HSE06 hybrid DFT run on tetragonal SiS2 (space group I-42d), V substituting for Si, 1 in 8 finished: theoretical maximum gap around the Fermi energy = 2.203 eV, theoretical energy gap between occupied and unoccupied states = 2.203 eV, total spin magnetic moment of the cell = 1 μB, largest atomic spin magnetic moment = 1.024 μB
HSE06 hybrid DFT run on NbW7 (space group P4/mmm), chromium dopant on a niobium site, sublattice concentration 1/4 finished: ΔE_sub = 1.80 eV
N12-SX run on ordered ReS1.5Se0.5 (space group P-1), sheet, layer count 1 finished: theoretical minimum vertical band gap = 1.894 eV
GGA-PBEsol run on ordered Ga0.375Al0.625As0.875Sb0.125 (space group Cm), neutral aluminum vacancy (site 2 of 5), supercell size: 32 atoms finished: theoretical maximum gap around the Fermi energy = 0.363 eV, theoretical energy gap between occupied and unoccupied states = 0.000 eV
HSE06 hybrid DFT run on ordered Sn0.5Si0.125Ge0.375 (space group Pmm2), neutral germanium vacancy (next to 2 Ge and 2 Sn), 32-site supercell, all Δμ = 0 relative to the elemental phases (remark: doubtful: it includes the strain energy of another functional's geometry) finished: formation energy E_f = 1.40 eV
r2SCAN+D3(BJ)+SOC run on Rh7In3 (100) surface (space group C2/m), d_slab = 13.7 Å finished: density of states within about 0.2 eV of the Fermi energy = 1.150 states/eV per atom
r2SCAN meta-GGA run on NbNi3Se4 (space group P-43m), copper dopant on a nickel site, sublattice concentration 1/12 finished: ΔE_sub = -0.13 eV
r2SCAN+SOC run on Ti5V7 (space group P-3m1), tantalum dopant on a titanium site (next to 6 V), sublattice concentration 1/15 finished: density of states within about 0.4 eV of the Fermi energy = 1.845 states/eV per atom
DFT-LDA run on Lu2Rh5B4 (space group Fmmm) finished: density of states within about 0.4 eV of the Fermi energy = 0.325 states/eV per atom
AM05 run on Ag8Al (100) surface (space group I4/mmm), d_slab = 12.8 Å (remark: doubtful) finished: density of states within about 0.2 eV of the Fermi energy = 0.279 states/eV per atom
HSE06 hybrid DFT run on Mg2Pd9Au (space group P4/mmm), neutral magnesium-on-palladium antisite defect (site 1 of 4), supercell size: 24 atoms finished: density of states within about 0.4 eV of the Fermi energy = 0.548 states/eV per atom
r2SCAN meta-GGA run on In3AlSb4 (space group P-1), neutral Sb vacancy (next to 2 Al and 4 In), 32-atom cell finished: density of states within about 0.4 eV of the Fermi energy = 0.469 states/eV per atom
GGA-PBEsol run on Y5Ag (space group P4/mmm) finished: density of states within about 0.4 eV of the Fermi energy = 1.423 states/eV per atom
SevenNet-0 (machine-learned potential) run on B2 TiRu finished: atomic volume = 14.7 Å³ per atom; vs measured: volume 14.47 Å³/atom (diffraction)
GGA-PBEsol run on Ag2B2MnO6 (space group R-3), germanium dopant on a boron site, sublattice concentration 1/8 finished: total spin magnetic moment of the cell = 13 μB
r2SCAN+D3(BJ) run on Zr6AlAs2 (space group P-62m) finished: formation energy from the elements = -0.86 eV/atom
r2SCAN+rVV10 run on orthorhombic CaSnO3 (100) surface, d_slab = 11.4 Å finished: ionization energy = 6.55 eV; vs measured: CaSnO3 (Pnma): ionisation energy 8.207 eV (film, 17 nm, in situ UPS)
r2SCAN meta-GGA run on SrGaSiH (space group P3m1) (remark: doubtful) finished: mean distance to the closest neighbouring atom = 2.101 angstrom, closest atom–atom distance = 1.744 angstrom
GGA-PBEsol run on Na3Sr2CaSb2Bi (space group Amm2), (010) surface, 13.9 Å film finished: mean distance to the closest neighbouring atom = 3.131 angstrom, film thickness (nucleus to nucleus) = 12.46 angstrom, closest atom–atom distance = 2.976 angstrom
GGA-PBEsol run on Pt4ZnAl3 (100) surface (space group I4/mmm), d_slab = 10.0 Å finished: workfunction = 5.02 eV
HSE06 hybrid DFT run on Y3ZrIr8 (space group Cm) finished: density of states within about 0.4 eV of the Fermi energy = 0.503 states/eV per atom
r2SCAN meta-GGA run on Ti5In2Sb (space group I4/mmm), neutral antimony self-interstitial, 32-site supercell, all Δμ = 0 relative to the elemental phases finished: formation energy E_f = 3.81 eV
r2SCAN meta-GGA run on SrNi4O8 (space group R-3m), aluminum dopant on an oxygen site (site 2 of 2), sublattice concentration 1/16 finished: theoretical maximum gap around the Fermi energy = 0.277 eV, theoretical energy gap between occupied and unoccupied states = 0.277 eV
GGA-PBEsol run on BiSb3Te6 (space group P21/m), (010) surface, 4.3 Å film finished: E_vac − E_CBM = 4.06 eV
HSE12 run on Mo3VS6Se2 (space group P-6m2), antimony dopant on a sulfur site (site 2 of 3), sublattice concentration 1/18 finished: total spin magnetic moment of the cell = 2.004 μB, largest atomic spin magnetic moment = 1.375 μB
mBEEF run on AlB2-type YB2 finished: density of states within about 0.4 eV of the Fermi energy = 0.281 states/eV per atom
GGA-PBEsol run on MnBiSe2I (space group C2/m), lead dopant on a bismuth site, sublattice concentration 1/6 (remark: not the ground state) finished: theoretical energy gap between occupied and unoccupied states = 0.000 eV, theoretical maximum gap around the Fermi energy = 0.589 eV
HSE06 hybrid DFT run on MoVTe4 (space group P-3m1), neutral tellurium vacancy (site 4 of 4), 36-site supercell, all Δμ = 0 relative to the elemental phases (remark: doubtful: it includes the strain energy of another functional's geometry) finished: formation energy E_f = 1.76 eV
HSE06+D3 run on GeSSe (space group Pmm2), sheet, 3-layer finished: mean distance to the closest neighbouring atom = 2.281 angstrom, out-of-plane distance between the outermost atoms = 14.95 angstrom, average interlayer distance d = 6.023 angstrom
r2SCAN meta-GGA run on MoWPt4Ni3 (space group Cm) finished: mean W–neighbor distance (12 nearest neighbors) = 2.677 angstrom, mean Mo–neighbor distance (12 nearest neighbors) = 2.683 angstrom
r2SCAN meta-GGA run on Ba2Cu4GeSb3 (space group P-4m2), neutral Cu vacancy (site 3 of 3), 30-atom cell, from the pure elements finished: formation energy E_f = 0.50 eV
GGA-PBEsol run on ordered LaZn2Sn0.5Ge1.5 (space group C222) finished: density of states within about 0.4 eV of the Fermi energy = 0.414 states/eV per atom